TaReAl$_{10}$ (P312) | DFT (LDA) | volume per atom: 14.9 Å³/atom
zinc-blende hafnium carbide (F$\bar{4}$3m) | DFT-PBEsol | volume per atom: 15.6 Å³/atom
InSbSe$_{2}$Te (R3m) | PET-MAD-S 1.6+D3(BJ) (machine-learned potential) | volume per atom: 27.6 Å³/atom
TiWN2 (R-3m), at 16 GPa | DFT-PBEsol | volume per atom: 9.2 Å³/atom
Fe$_{2}$CoPd (P4/mmm), uniaxial strain ε = -1.2% along [001] | EAM (force field) | volume per atom: 12.4 Å³/atom
K$_{2}$Na$_{2}$OI$_{2}$ (I4/mmm), pressure: 4 GPa | SevenNet-l3i5+D3(BJ) (machine-learned potential) | volume per atom: 25.9 Å³/atom
Ta$_{2}$CN (P$\bar{6}$m2), uniaxial strain ε = +1.2% along [0001] | SevenNet-0 (machine-learned potential) | volume per atom: 11.4 Å³/atom
ScYO$_{3}$ (P6$_{3}$/mmc) | PET-MAD-S 1.6 (machine-learned potential) | volume per atom: 14.1 Å³/atom
ordered Hf$_{0.5}$Ti$_{0.5}$O$_{2}$ (Pmmm), uniaxial strain ε = +0.75% along [010] | DFT-PBE | volume per atom: 11.8 Å³/atom
RhAuPb$_{4}$ (I422), uniaxial strain ε = +1.6% along [110] | DFT-PBEsol | volume per atom: 23.5 Å³/atom
In2TeS (Ima2), at 1 GPa | DFT-r2SCAN | volume per atom: 28.7 Å³/atom
ordered Ta$_{0.5}$Nb$_{0.5}$As$_{0.5}$P$_{0.5}$ (Imm2), (010) biaxial strain, ε = +1.5% | DFT-PBEsol | volume per atom: 16.6 Å³/atom
IrCo$_{2}$ (Immm) | DFT-PBE | volume per atom: 12.0 Å³/atom
GeSi$_{2}$O$_{6}$ (C2), (100) biaxial strain, ε = +1.5% | SevenNet-0+D3(BJ) (machine-learned potential) | volume per atom: 13.3 Å³/atom
Fe$_{2}$Pt$_{2}$PdNi (Cm) | PET-OMat-S (machine-learned potential) | volume per atom: 13.1 Å³/atom
AlGaMgSe$_{4}$ (R3m) | DFT (LDA) | volume per atom: 22.9 Å³/atom
FeB-type titanium monosilicide | DFT-PBEsol | volume per atom: 14.6 Å³/atom
Cu$_{3}$SbSe$_{4}$ (R3m), pressure: 1.5 GPa | DFT-r2SCAN | volume per atom: 22.2 Å³/atom; vs experiment: Cu3SbSe4 (I-42m) at ambient pressure: volume = 22.59 Å³/atom (diffraction)
Li2AuSn (F-43m), +2.4% biaxial strain in the (111) plane | DFT-r2SCAN | volume per atom: 17.6 Å³/atom; vs experiment: unstrained Li2AuSn (F-43m): volume = 16.68 Å³/atom (diffraction)
ScCu$_{3}$In$_{2}$O$_{6}$ (C2/m), uniaxial strain ε = +1% along [010] | SevenNet-l3i5 (machine-learned potential) | volume per atom: 13.9 Å³/atom
Na$_{3}$SbAs$_{2}$Cl$_{2}$ (Fmm2), pressure: 6 GPa | DFT-PBEsol | volume per atom: 20.2 Å³/atom
alpha-quartz silica, uniaxial strain ε = -1% along [11$\bar{2}$0] | non-SCC DFTB (tight binding) | volume per atom: 12.2 Å³/atom; vs experiment: unstrained SiO2 (P3121): volume = 12.58 Å³/atom (diffraction)
Cd$_{6}$HgTe$_{7}$ (R3m), uniaxial strain ε = +1.5% along [0001] | RPBE | volume per atom: 38.4 Å³/atom
ferric chloride (FeCl$_{3}$) (Pm$\bar{3}$m) | SevenNet-0 (machine-learned potential) | volume per atom: 25.7 Å³/atom; vs experiment: FeCl3 (R-3): volume = 23.12 Å³/atom (diffraction)